{"formula": "β-MoB2", "case": "pressure: 2.5 GPa", "xc": "r2SCAN", "lowest zone-centre optic mode frequency (negative when imaginary) [cm⁻¹]": 194.6}
{"formula": "Rh4GaAl3", "sg": "P4/mmm", "xc": "AM05", "density of states within about 0.2 eV of the Fermi energy [states/eV per atom]": 0.328}
{"formula": "ordered LiIn0.5Ga0.5Te2", "sg": "I-4, tetragonal", "xc": "TPSS", "remark": "doubtful: it includes the strain energy of another functional's geometry", "heat of formation [eV atom⁻¹]": -0.64}
{"formula": "Sn1 Te1", "sg": "Cmc21, orthorhombic", "experiment": "Sn1 Te1 (Fm-3m): volume = 31.11 Å³/atom (diffraction)", "xc": "SCAN+rVV10", "V/N [A^3/atom]": 32.1}
{"formula": "Rh6 Sn1 W1", "sg": "P4/mmm, tetragonal", "xc": "LAK", "remark": "doubtful: it includes the strain energy of another functional's geometry", "heat of formation [eV atom⁻¹]": -0.25}
{"formula": "Al1 N1 Zr2", "sg": "R-3m, rhombohedral", "xc": "HSE06", "density of states within about 0.2 eV of the Fermi energy [states/eV per atom]": 0.299, "mean Fermi velocity ⟨vF⟩ [10⁵ m/s]": 5.190}
{"formula": "Ru3 Si4 W1", "sg": "R3, rhombohedral", "xc": "optB88-vdW", "heat of formation [eV atom⁻¹]": -0.36}
{"formula": "Li1 O1", "sg": "P42/mnm, tetragonal", "case": "pressure: 6 GPa", "xc": "r2SCAN", "remark": "doubtful: two programs disagree under PBEsol", "lowest zone-centre optic mode frequency (negative when imaginary) [cm⁻¹]": 49.75}